Task: estimate the MS2 result for MnBaF₄ (space group #36).
Answer: elastic constant C33 67.2 GPa, elastic constant C44 19.7 GPa and elastic constant C66 21.8 GPa

Q: What does vdW-DF2 give for NiMn (space group #123)?
A: The spin moment of Mn is 3.17 μB and the spin moment of Ni is 0.00 μB.
In experiments on NiMn (L1_0, P4/mmm), the ordered moment is 3.8 μB (for Mn).

Task: estimate the DFT (LDA) result for rock-salt LiCl (space group Fm-3m).
Answer: lattice constant a 4.964 Å
In experiments on it, a = 5.14 Å (cubic, 298 K, asymmetric X-ray film method).

Q: What does DFT (LDA) give for berthierite (FeSb₂S₄)?
A: The formation energy is -0.34 eV/atom.
Measurements on it find a formation enthalpy of -256.2 kJ/mol (298.15 K, critical compilation of equilibrium and calorimetric data).

Task: estimate the HSEsol result for Fe₃Y (space group #166).
Answer: spin moment of Y 0.62 μB and spin moment of Fe 3.08 μB
When Fe3Y (R-3m) is measured, the ordered moment is 1.77 μB (polycrystal, for Fe, 2 K, mean over Fe sites).

Task: estimate the optB88-vdW result for KV₂O₁₃I₃ (space group #46).
Answer: volume 14.9 Å³/atom
When it is measured, the volume is 15.30 Å³/atom (293 K, diffraction).

Q: What does HSEsol give for PbCrO4 (space group P21/c)?
A: The formation energy is -1.48 eV/atom.
Measurements on it find a formation enthalpy of -930.9 kJ/mol (298.15 K).

Q: What does HSEsol give for FePS₃ (space group #12) (remark: in its own antiferromagnetic order)?
A: The net magnetic moment is 0.00 μB/atom.

Task: estimate the HISS result for K2ZnSn2Se6 (space group P4/ncc) (on the r2SCAN+rVV10 structure).
Answer: calculated least direct gap 2.91 eV

Q: What does BLYP give for Nb₂Mg₄O₉ (space group #165) (remark: of the electrons alone, at long wavelengths)?
A: The refractive index is 2.00 and the birefringence is 0.0191.

Task: estimate the RPBE result for rock-salt TaC.
Answer: isotropic shear modulus 213 GPa, isotropic Young's modulus 521 GPa, isotropic Poisson's ratio 0.224, elastic constant C11 696 GPa, elastic constant C12 123 GPa and elastic constant C13 123 GPa
As measured, it has a shear modulus of 221 GPa, a Young's modulus of 550 GPa, a Poisson's ratio of 0.24 (face centered cubic), a C11 of 550 GPa (B1, single crystal, neutron data) and a C12 of 150 GPa (B1, single crystal, neutron data).

Task: estimate the rev-vdW-DF2 result for Cu₃Ba₂NaS₅ (space group #12).
Answer: volume 21.1 Å³/atom
When Cu3Ba2NaS5 (C2/m) is measured, the volume is 21.35 Å³/atom (293 K, diffraction).

Q: What does revPBE+D3 give for Mo₂Hf (space group #227)?
A: The lattice constant a is 7.475 Å.
Measurements on it find a = 7.555 Å (diffraction).

Q: What does DFT (LDA) give for NaCl-type CsH?
A: The isotropic shear modulus is 7.99 GPa, the isotropic Young's modulus is 19.6 GPa, the isotropic Poisson's ratio is 0.227, the elastic constant C11 is 33.7 GPa, the elastic constant C12 is 1.1 GPa and the elastic constant C13 is 1.1 GPa.

Task: estimate the rev-vdW-DF2 result for Cs2Hg6S7 (space group P42nm).
Answer: lattice constant a 14.104 Å and lattice constant c 4.199 Å
Measurements on it find a = 14.063, c = 4.189 Å (tetragonal, 215 K).

Task: estimate the optB88-vdW result for NaGe₃P₃ (space group #26).
Answer: lattice constant a 3.664 Å, lattice constant b 8.360 Å and lattice constant c 10.454 Å
When it is measured, a = 3.628, b = 8.407, c = 10.332 Å (93 K, diffraction, on the paper's own axes).